At the HSEsol level, CdS (P63/mmc) shows a computed smallest direct gap of 1.662 eV. Experiment gives CdS (P63mc) a band gap of 2.4 eV (bulk).

According to LDA, cubic K3Bi (Fm-3m) (at 1.5 GPa) has a volume of 33.2 Å³/atom. Experimentally, K3Bi (P63/mmc) at ambient pressure has a volume of 45.17 Å³/atom (diffraction).